First-principles data

When Co2NiAl3 (C2/m) is calculated with HSE06, the heat of formation is -0.25 eV/atom.
When Pt$_3$Si$_2$ (platinum silicide) (R$\bar{3}$m, no. 166) is calculated with MACE-MPA-0 (machine-learned potential), the lowest zone-centre optic mode frequency (negative when imaginary) is -94.84 cm^-1.
When MnRuAl intermetallic (P4/nmm, no. 129) (lattice parameters set to MnFeAl values) is calculated with LDA, the electronic DOS in a window of about ±0.2 eV centered on the Fermi energy is 0.883 states/eV per atom.
We ran HSE06 on Zn$_8$AgAu intermetallic (P2/m, no. 10) and found that its calculated band gap is 0.00 eV.
We ran HSE06 on Mo$_6$GaSi (molybdenum gallium silicide) (Pm$\bar{3}$, no. 200) and found that its lowest zone-centre optic mode frequency (negative when imaginary) is 156.6 cm^-1.
When aluminum nitride (AlN) (R3m, no. 160) (under 7.5 GPa) is calculated with MS2, the calculated smallest direct gap is 4.899 eV. Experimentally, AlN (F-43m) has a smallest direct gap of 5.93 eV (film, spectroscopic ellipsometry).
We ran GGA-PBEsol on YInGe2O7 (C2) and found that its effective mass of electrons is 0.34 m_e.
We ran GGA-PBEsol on NaNb3O8 (C2/c) and found that its Debye characteristic temperature from elastic data is 474.8 K.
We ran rVV10 on SiSSe (C2/m, no. 12) (under 1 GPa) (remark: without LO-TO splitting) and found that its highest-frequency Γ mode without LO–TO splitting is 544 cm^-1.
We ran GGA-PBEsol on CsPbCO$_3$F (P$\bar{6}$m2, no. 187) ((0001) biaxial strain, ε = +0.5%) (remark: without LO-TO splitting) and found that its highest-frequency Γ mode without LO–TO splitting is 1409 cm^-1. As measured, unstrained CsPbCO3F (P-6m2) has a highest zone-centre phonon of 1407 cm⁻¹ (vibrational spectroscopy).
We ran B1WC on ordered AgAlS0.5Te0.5Se (#5) ((001) biaxial strain, ε = +1%) and found that its calculated smallest direct gap is 2.174 eV.
We ran r²SCAN on Ce$_3$InN (cerium indium nitride) (Pm$\bar{3}$m, no. 221) (remark: doubtful) and found that its cell volume per atom is 24.8 Å3/atom.
We ran PET-OMAD-S (machine-learned potential) on gallium arsenate (GaAsO$_4$) (F$\bar{4}$3m, no. 216) and found that its longitudinal sound speed in the polycrystalline material is 6.875 km/s, its speed of sound (shear waves, polycrystal) is 2.706 km/s and its Debye characteristic temperature from elastic data is 326.5 K.
When Ba2As2O7 (Imma) is calculated with GGA-PBEsol, the heat of formation is -1.85 eV/atom.
When AlPt$_2$Zn$_2$Ga$_2$ intermetallic (R$\bar{3}$m, no. 166) is calculated with HSE12s, the electronic DOS in a window of about ±0.2 eV centered on the Fermi energy is 0.251 states/eV per atom.
We ran r²SCAN on Sc$_2$RuPt intermetallic (P4/mmm, no. 123) ((100) biaxial strain, ε = +2%) and found that its elastic strain energy is 12.30 meV/atom and its average in-plane stress (σ$_{xx}$ + σ$_{yy}$)/2 (tensile > 0) is 5.865 GPa.
We ran GGA-PBEsol on GaScLi2Se4 (I-4) and found that its lowest zone-centre optic mode frequency (negative when imaginary) is 60.56 cm^-1, its ⟨ε$_∞$⟩ is 5.652, its n$_∞$ (orientational average) is 2.377 and its extraordinary minus ordinary refractive index is 0.078.
We ran PET-OMAD-S (machine-learned potential) on Zn$_2$Hf$_2$BiSb (zinc hafnium bismuth antimonide) (Imma, no. 74) and found that its VRH shear modulus G is 38.52 GPa, its VRH Young's modulus is 99.42 GPa, its maximum phonon frequency at Γ (simulation cell) is 177.2 cm^-1, its alloy formation enthalpy from the P4/nmm parent compounds ZnHfBi and ZnHfSb is 4.197 meV/atom, its ν (Hill average) is 0.290 and its longitudinal sound speed in the polycrystalline material is 3.491 km/s.
We ran HSE06 on ordered AlP$_{0.25}$As$_{0.75}$ (R3m, no. 160) (under 6 GPa) and found that its calculated band gap is 1.94 eV.
When rubidium hafnium chloride (Rb$_2$HfCl$_6$) (P$\bar{3}$m1, no. 164) is calculated with r²SCAN-L, the calculated band gap is 4.28 eV.
When ordered CdS0.25Se0.25Te0.5 (#160) ((0001) biaxial strain, ε = +1%) is calculated with r²SCAN, the elastic strain energy is 1.501 meV/atom and the average in-plane stress (σ$_{xx}$ + σ$_{yy}$)/2 (tensile > 0) is 0.769 GPa.
When Ta$_2$WO$_8$ (tantalum tungsten oxide) (Cm, no. 8) ((001) biaxial strain, ε = +2.25%) is calculated with GGA-PBEsol (remark: doubtful), the smallest first-neighbour distance of tungsten is 1.783 Å and the maximum first-shell W–neighbour separation r$_{max}$ is 2.070 Å.
When Y$_2$S$_2$Se (Immm, no. 71) (+6.75% [010]/[100] shear strain) is calculated with r²SCAN, the lowest zone-centre optic mode frequency (negative when imaginary) is 65.50 cm^-1.
When ordered Ge$_{0.5}$Si$_{0.5}$C (P$\bar{4}$m2, no. 115) ((001) biaxial strain, ε = +1.2%) is calculated with PBE0, the calculated band gap is 3.30 eV.
When AgTeO$_3$ (P2$_1$/m, no. 11) is calculated with HSEsol, the calculated band gap is 2.80 eV.
When Cs$_2$PdO$_2$ (cesium palladium oxide) (Cmc2$_1$, no. 36) is calculated with HSE06, the calculated smallest direct gap is 2.444 eV and the harmonic mean of the directional hole effective masses is 2.030 m_e.
When Li$_2$BaI$_4$ (lithium barium iodide) (C2/m, no. 12) is calculated with LC-ωPBE (remark: without LO-TO splitting), the highest-frequency Γ mode without LO–TO splitting is 311 cm^-1.
When CdMn2TiO6 (R3) is calculated with HSE06, the calculated band gap is 2.27 eV.
We ran r²SCAN0+SOC on HfSnSi$_2$O$_8$ (I$\bar{4}$m2, no. 119) and found that its calculated smallest direct gap is 6.284 eV.
When bismuth oxyselenide (Bi$_2$O$_2$Se) (I4/mmm, no. 139) (under uniaxial strain of +0.5% in the [001] direction) is calculated with GGA-PBEsol (remark: without LO-TO splitting), the highest-frequency Γ mode without LO–TO splitting is 434 cm^-1.
When HgSn$_3$S$_2$Te$_2$ (Cm, no. 8) is calculated with GGA-PBEsol, the heat of formation is -0.21 eV/atom.
When KLi$_5$F$_6$ (potassium lithium fluoride) (C2/m, no. 12) is calculated with mBJ (remark: doubtful), the harmonic mean of the directional hole effective masses is 6.589 m_e.